Simulation summary

Task: estimate the LDA+U result for cubic GdAu2Mg intermetallic (space group Fm-3m) (using the GdAu2Li cell parameters).
Answer: calculated VBM–CBM gap 0.0 eV

Q: What does MACE-MPA-0 (machine-learned potential) give for rhombohedral rubidium potassium silver arsenide RbK4AgAs2 (space group R-3m) (remark: without LO-TO splitting)?
A: The ω_max(Γ) is 191 1/cm.

Task: estimate the r2SCAN result for orthorhombic Cu4In4Se7S (space group Imm2) (uniaxial strain ε = -3.6% along [010]).
Answer: lattice parameter a 8.192 Å, unit-cell edge length b 7.908 Å, length of lattice vector c 11.76 Å, density 5.658 g/cm^3, average nearest-neighbour interatomic distance 2.421 Å and minimum first-shell distance around In 2.531 Å

Q: What does r2SCAN give for orthorhombic UAu2 intermetallic (space group Cmmm)?
A: The V/N is 21 Å³ per atom.
As measured, UAu2 (P-3m1) has a volume of 20.30 Å³/atom (diffraction).

Q: What does HSEsol give for Pt6PbAl (space group P4/mmm)?
A: The calculated VBM–CBM gap is 0.0 eV.

Task: estimate the r2SCAN result for orthorhombic Ta4IrZn3 intermetallic (space group Pmmm).
Answer: Debye temperature from elastic constants 305.0 K

Q: What does r2SCAN give for Ta2Ru5Co (space group P4/mmm) (+3% biaxial strain in the (100) plane, other dimensions held)?
A: The electronic density of states near the Fermi level (within about 0.2 eV) is 1.180 states/eV per atom, the E_strain is 46.22 meV atom⁻¹ and the avg. in-plane stress (+ = tension) is 16.39 GPa.

Q: What does r2SCAN give for Rb2PbI4 (space group C2/m)?
A: The electron effective mass m* is 0.54 m0.

Q: What does LDA give for tetragonal sodium manganese tin selenide Na2MnSnSe4 (space group I-4)?
A: The largest local spin magnetic moment μ_spin is 3.876 μ_B.

Q: What does PET-OMat-S+D3(BJ) (machine-learned potential) give for cubic TiPtPb intermetallic (space group F-43m)?
A: The V/N is 20 Å³ per atom.

Q: What does optB86b-vdW give for monoclinic gold cobalt tin sulfide Au4CoSn2S7 (space group C2) (remark: not the ground state)?
A: The largest local spin magnetic moment μ_spin is 2.199 μ_B.

Q: What does PET-OMat-S (machine-learned potential) give for Ag5Co2S4Br (space group Imm2) (remark: doubtful: it relaxed to a cell whose proportions differ from the given one's by over 8%; without LO-TO splitting)?
A: The ω_max(Γ) is 277 1/cm.

Q: What does r²SCAN+rVV10 give for VRe3Te8 (space group R-3m) (on the lattice of VMn3Te8)?
A: The magnetic moment per atom is 0.3 Bohr magnetons per atom.

Q: What does MACE-MPA-0+D3(BJ) (machine-learned potential) give for rhombohedral ordered AlAs0.875Sb0.125 (space group R3)?
A: The G_VRH is 34.25 GPa, the VRH Young's modulus is 88.13 GPa, the C11 is 116.4 GPa, the C12 is 45.04 GPa, the C13 is 45.34 GPa and the C33 is 115.4 GPa.

Task: estimate the PBEsol+DMFT result for trigonal cobalt nickel tungsten phosphide CoNiW2P4 (space group P-3m1) (shear strain of +4.5% between the [0001] and [1-100] directions).
Answer: largest screened d-shell local moment in the paramagnetic phase 0.069 μ_B, highest instantaneous on-site magnetic moment of the d electrons 1.309 μ_B and ratio of the quasiparticle effective mass to the band mass 1.118

Q: What does HSE06 give for trigonal ruthenium germanide RuGe4 (space group P3_121)?
A: The ΔE_f is -0.1 eV atom⁻¹.